Simulation summary

MACE-MPA-0 (machine-learned potential) predicts that a neutral vacant hafnium site (next to 6 N) in Hf₄CN₃ (space group #221) (32-atom cell, from the pure elements) has a defect formation enthalpy ΔH_f of 2.08 eV.
PBE+D3(BJ) gives a (10-10) film of CdSe (about 15 Å thick, with Te for the outermost Se) a valence band maximum below the vacuum level of 5.03 eV.
PBE predicts that Sr₂CuO₃ (space group #71) has an a of 3.546 Å, a lattice parameter b of 3.974 Å, a lattice parameter c of 12.66 Å, a ρ of 5.339 g/cm³, a mean nearest-neighbour distance of 2.149 Å and a minimum distance between any two atoms of 1.959 Å. When it is measured, a = 12.72, b = 3.904, c = 3.496 Å (orthorhombic chain cuprate, powder X-ray diffraction, on the paper's own axes).
PBEsol gives molybdenum incorporated on the tungsten sublattice (site 4 of 4) in ordered WS₁.₇₅Te₀.₂₅ (space group #156) (1 in 12) (remark: doubtful: it includes the strain energy of another functional's geometry) a ΔE_sub of -0.16 eV.
PBE predicts that Mo6CoNiB6 (space group C2/m) has a mean density of states in a window of roughly ±0.4 eV centred on E_F of 0.410 states/eV per atom.
SCAN predicts that ordered Hf₀.₅Zr₀.₅SiO₄ (space group #119) has a volume of 10.7 Å³ per atom.
PBEsol predicts that Ti2N2O (space group Cmc21) has a formation energy from the elements of -1.85 eV per atom.
PBEsol gives Cd₂ZnS₂Se(100) surface (space group #119) (4.1 Å film) a γ_surf of 0.34 J/m².
PBE+D4 gives the (010) surface of In3AsSb2 (space group Imm2) (6.8 Å film) a valence band maximum below the vacuum level of 4.71 eV.
PBE predicts that Ga₂AlAs₂Sb (space group #44) (remark: doubtful: the gap is so narrow that the bands may be inverted) has a m_e* of 0.02 m₀.
GW (G0W0 from PBE) gives ordered Na₀.₇₅Li₀.₂₅Cl (space group #215) a theoretical band-gap energy of 8.00 eV.
PBE predicts that RbO(100) surface (space group #71) (8.3 Å film) has a γ_surf of 0.39 J/m².